Calculations on the (110) tetragonal intermetallic Ag4Sn surface in I4/m, no. 87 (4.6 Å film) with PBEsol yield a work function of 4.1 eV. Calculations on the (100) monoclinic intermetallic Ru2Co3 surface in C2/m, no. 12 (7.2 Å film) with LDA (remark: doubtful: it includes the strain energy of another functional's geometry) yield a surface energy of 3.5 J/m2. Calculations on YSeF in P63/mmc with HSE06 yield a calculated smallest direct gap of 2.676 eV. Calculations on the (100) tetragonal intermetallic FePt2Ga surface in I4/mmm, no. 139 (3.9 Å film) with SCAN+rVV10 yield a density of states within about 0.2 eV of the Fermi level of 0.748 states/eV per atom and a largest spin moment on one atom of 3.427 μB. With PBEsol, we obtain for the (11-20) trigonal francium potassium hydride FrK2H3 surface in P-3m1, no. 164 (6.2 Å film) an ionization energy of 3.1 eV. Calculations on the (110) surface of RbSnCl2I in P-1 (13.8 Å film) with r²SCAN+SOC (remark: doubtful: it includes the strain energy of another functional's geometry) yield a surface energy of 0.1 J/m2. Calculations on tetragonal barium strontium gold oxide BaSr4Au2O8 in I4/mmm, no. 139 with PBEsol yield a formation energy of -2.1 eV/atom. With PET-OMat-S (machine-learned potential), we obtain for orthorhombic Y4BS3 in Cmmm, no. 65 a bulk modulus of 85 GPa. With r2SCAN, we obtain for the (100) tetragonal iridium nickel oxide Ir2NiO6 surface in P4_2/mnm, no. 136 (6.6 Å film) a work function of 6.4 eV. Calculations on a neutral H interstitial in PbAl2TiO6 in C2/c (40-atom cell) with r2SCAN yield a net spin moment of the cell of 1 μB and a largest spin moment on one atom of 0.161 μB. Calculations on trigonal RbScGeCl6 in P312, no. 149 with PBEsol yield a volume of 30 Å³/atom. With HSE06, we obtain for an indium-for-titanium substitution (next to 10 Pd and 4 Ti) in tetragonal intermetallic Ti3Pd5 in P4/mmm, no. 123 (1 in 12) a density of states within about 0.4 eV of the Fermi level of 0.518 states/eV per atom. With GAM, we obtain for a neutral Co-on-Li antisite in LiCoPO4 in C2/c (42-atom cell) a calculated widest gap near the Fermi level of 0.582 eV and a calculated gap between filled and empty levels of 0.024 eV. In the lab, undoped LiCoPO4 (Pnma) shows an optical gap of 4.6 eV (powder, main absorption edge in diffuse reflectance). With LDA, we obtain for a neutral missing silver atom in tetragonal AgIn3As2Se2 in P-4m2, no. 115 (32-atom cell, from the pure elements) a formation energy of 0.7 eV. Calculations on rhombohedral chromium rhodium nitride Cr2RhN in R3m, no. 160 with PBEsol yield a volume of 10 Å³/atom. With HSE06, we obtain for the (110) surface of Hf4VN4 in I4/m (9.8 Å film) (remark: doubtful: it includes the strain energy of another functional's geometry) a surface energy of 2.9 J/m2.